Computed values

Within DFT (r2SCAN), ordered TiSi0.5Ge1.5 in C2 is found to have a density of states within about 0.4 eV of the Fermi level of 0.334 states/eV per atom.
Al2ScN3 in P3m1 (+4.5% uniaxial strain along [1-100], other dimensions held) was studied in DFT-PBEsol, where its mean distance to the nearest neighbour equals 1.941 Å, its shortest distance from N to its first shell of neighbours equals 1.901 Å and its longest distance from N to its first shell of neighbours equals 2.169 Å.
Experiment gives AlN (F-43m) a smallest direct gap of 5.93 eV (film, spectroscopic ellipsometry). AlN in P-6m2 was studied in r²SCAN0, where its calculated smallest direct gap equals 4.006 eV.
Experimentally, HgS (F-43m) has a volume of 25.05 Å³/atom (diffraction). Within Stillinger-Weber (force field), beta-mercury sulfide is found to have a volume of 25 Å³ per atom.
In the lab, ScN (Fm-3m) shows a highest zone-centre phonon of 340.7 cm⁻¹ (film, spectroscopic ellipsometry). rock-salt scandium nitride in Fm-3m (+1.12% shear strain between [110] and [001]) was studied in DFT-PBEsol (remark: without LO-TO splitting), where its top optical phonon equals 307 cm⁻¹.
Within DFT-PBEsol, Hg4Cr2As3I3 in Pm (no spin) is found to have a volume of 27 Å³ per atom.
TlBiGe2N4 in I-4 was studied in DFT-PBEsol, where its volume equals 15 Å³ per atom.
As measured, Ga0.5Al0.5N (alloy, P63mc) has an electronic permittivity of 4.4 (film, in the basal plane, infrared ellipsometry). ordered Ga0.5Al0.5N in P3m1 was studied in DFT-PBEsol, where its lowest optical phonon at the zone centre (negative if imaginary) equals 181.3 cm⁻¹, its mean electronic relative permittivity equals 5.128, its long-wavelength refractive index (mean over directions) equals 2.265 and its birefringence (extraordinary less ordinary index) equals 0.040.